Simulation summary

crystal; symmetry; system; theory; remark; result; experiment
trigonal Mg3SSe2; P3m1, no. 156; -; r2SCAN-L; -; hole mass (harmonic mean over directions) 0.878 m_e; -
tetragonal Ga4As2PSb; I-4, no. 82; -; BEEF-vdW; -; formation energy -0.30 eV per atom; -
rhombohedral Ga5P3Sb2; R3m, no. 160; -; PET-OMat-S (machine-learned potential); -; "shear modulus (Hill average) 34.92 GPa; Young's modulus (Hill average) 87.14 GPa; elastic constant C11 106.3 GPa; elastic constant C12 32.71 GPa; elastic constant C13 29.28 GPa; elastic constant C33 123.5 GPa"; -
orthorhombic Li2H4O2BrI; Pmm2, no. 25; +1% uniaxial strain along [001], other dimensions held; r2SCAN+D3(BJ); -; static dielectric constant 12.3; -
trigonal In2B4As3Sb3; P3m1, no. 156; -; DFT (PBEsol); -; "density of states within about 0.4 eV of the Fermi level 0.133 states/eV per atom; shear modulus (Hill average) 41.63 GPa; Young's modulus (Hill average) 106.6 GPa; elastic constant C11 140.5 GPa; elastic constant C12 41.05 GPa; elastic constant C13 44.41 GPa"; -
trigonal NaRhSe2; P-3m1, no. 164; -; r2SCAN meta-GGA; -; volume 20.4 Å³ per atom; -
rhombohedral Ca2Cu3Sb; R-3m, no. 166; on the lattice of Ca2Pd3Sb; TM; -; calculated band gap 0.00 eV; -
TiRuCoGa; F-43m; -; DFT (PBEsol); -; density of states within about 0.2 eV of the Fermi level 0.139 states/eV per atom; -
tetragonal TaGeSi; I4mm, no. 107; -; DFT (PBEsol); -; "density of states within about 0.2 eV of the Fermi level 0.275 states/eV per atom; mean Fermi velocity 7.745 10⁵ m/s; Drude plasma energy (mean over directions) 5.655 eV; Drude plasma energy (in the basal plane) 6.033 eV; Drude plasma energy (along c) 4.812 eV; resistivity times mean free path, ρλ (mean over directions) 13.18 10⁻¹⁶ Ω m²"; -
Mg2GeO4; Cmc21; -; DFT (PBEsol); -; calculated band gap 3.32 eV; Mg2GeO4 (spinel, Fd-3m): optical gap = 5.1 eV (film, spectroscopic ellipsometry)
tetragonal Ti2Ir; I4/mcm, no. 140; on the lattice of Zr2Ir; HSE06 hybrid DFT; without LO-TO splitting; highest zone-center phonon frequency 238 cm⁻¹; -
orthorhombic TiPt4Al; Cmmm, no. 65; +2% biaxial strain in the (001) plane; LAK; -; density of states within about 0.2 eV of the Fermi level 0.392 states/eV per atom; -
tetragonal AlSb; P4_2/mnm, no. 136; -1% uniaxial strain along [110]; DFT (PBEsol); -; volume 30.8 Å³ per atom; unstrained AlSb (F-43m): volume = 28.86 Å³/atom (diffraction)
monoclinic TaNbRuCu; P2/m, no. 10; -; r2SCAN meta-GGA; -; "lattice constant a 4.608 Å; lattice constant b 2.997 Å; lattice constant c 4.612 Å; density 11.88 g/cm³; mean distance to the nearest neighbour 2.748 Å; β of the conventional cell 105.8 °"; -
tetragonal Sc3Ag2Zn; P4/mmm, no. 123; -; DFT (PBEsol); -; volume 18.9 Å³ per atom; -
27R-SiC; -; -3% uniaxial strain along [1-100]; SOGGA; -; "energy relative to the unstrained cell 13.78 meV/atom; uniaxial stress, positive in tension -14.23 GPa"; -
monoclinic ScBiO3; Cc, no. 9; +3% biaxial strain in the (100) plane, other dimensions held; HSE06 hybrid DFT; -; calculated smallest direct gap 4.175 eV; -
Na2SrPbCl6; R3; -; DFT (PBEsol); -; static dielectric constant 8.1; -
orthorhombic LaInTe2; Amm2, no. 38; -; DFT (PBEsol); -; bulk modulus 53 GPa; -
Mo6PtRh; Pm-3; -; PET-OMAD-S (machine-learned potential); -; volume 15.1 Å³ per atom; -
rhombohedral MgCd2ZnO4; R3m, no. 160; +1.8% shear strain between [0001] and [11-20]; DFT (PBEsol); -; lowest optical phonon at the zone centre (negative if imaginary) 28.83 cm⁻¹; -
orthorhombic La2CP3; Imm2, no. 44; -; AM05; doubtful: it includes the strain energy of another functional's geometry; formation energy -0.67 eV per atom; -
BaAuGe; P-6m2; -; M06-SX; -; calculated band gap 0.00 eV; -
YScB4; Pmmm; 1 + 1 superlattice; r2SCAN meta-GGA; -; mean distance from Y to its 12 nearest neighbours 2.652 Å; -